{"compound": "indium nitride (InN)", "space_group": "P6̄m2", "method": "SevenNet-l3i5 (machine-learned potential)", "E − EWZ [meV per atom]": 512.8}
{"compound": "BaHfO₆Sc₂", "space_group": "R32", "method": "DFT (PBE)", "calculated band gap [eV]": 2.85}
{"compound": "Ge₂HfO₈Zr", "space_group": "I4̄", "system": "-0.75% isotropic strain within the (001) plane", "method": "HSE06@PBE", "calculated band gap [eV]": 5.87}
{"compound": "Cu₂Sc", "space_group": "I4/mmm", "method": "r2SCAN meta-GGA", "volume per atom [A^3/atom]": 14.9}
{"compound": "GeO₄Sn", "space_group": "Pmn2₁", "system": "+1% isotropic strain within the (010) plane", "method": "HSE06@PBE", "calculated lowest direct bandgap [eV]": 2.218}
{"compound": "Al₃GaN₄", "space_group": "P4̄m2", "system": "at 10 GPa", "expt.": "Al0.75Ga0.25N (alloy, wurtzite, P63mc): band gap 5.25 eV (film, 300 K, deep-UV photoluminescence)", "method": "HSE06@PBE", "calculated lowest direct bandgap [eV]": 4.671}
{"compound": "B₂CoV", "space_group": "I4̄m2", "system": "at 5 GPa", "method": "DFT (PBEsol)", "relative volume change [%]": -1.595}
{"compound": "HfO₈TiV₂", "space_group": "Pm", "system": "+1.6% isotropic strain within the (010) plane", "method": "DFT (PBEsol)", "largest local magnetic moment (spin contribution) [Bohr magnetons]": 0.916}
{"compound": "Cr2PdB", "space_group": "I-4", "method": "DFT (PBE)", "net spin moment [μB/atom]": 0.00}
{"compound": "NbSTe₃W", "system": "atomically thin sheet", "method": "DFT (PBEsol)", "⟨dNN⟩ [Å]": 2.581, "thickness between the outermost atoms [Å]": 3.929, "unit-cell edge length a [Å]": 6.873, "unit cell dimension b [Å]": 11.88, "avg. NN distance at the Te site (3 neighbors) [Å]": 2.763}
{"compound": "AlIn3O6", "space_group": "R3", "method": "DFT (PBE)", "remark": "doubtful", "hole effective mass mh* harmonically averaged over directions [mₑ]": 1.727}
{"compound": "Bi₂O₆SiZn", "space_group": "R3", "method": "MACE-MPA-0 (machine-learned potential)", "elastic modulus C44 [GPa]": 24.01, "Poisson's ratio from the Hill-averaged bulk and shear moduli": 0.376, "vL (polycrystal) [km/s]": 3.908, "polycrystalline shear wave velocity [km/s]": 1.744, "θD^el [K]": 255.9}
{"compound": "InGa2BN4", "space_group": "P3m1", "method": "LAK", "hole effective mass mh* harmonically averaged over directions [mₑ]": 0.552}
{"compound": "MgCdSe2", "space_group": "R3m", "system": "on the lattice of MgZnSe2", "method": "DFT (PBE)", "lowest optical phonon frequency at Γ (imaginary shown as negative) [1/cm]": 27.00}
{"compound": "WMoS6", "space_group": "Cmmm", "method": "AM05", "calculated band gap [eV]": 0.00}
{"compound": "TiGe3O8", "space_group": "C2/m", "method": "r2SCAN+rVV10", "hole effective mass mh* harmonically averaged over directions [mₑ]": 1.436}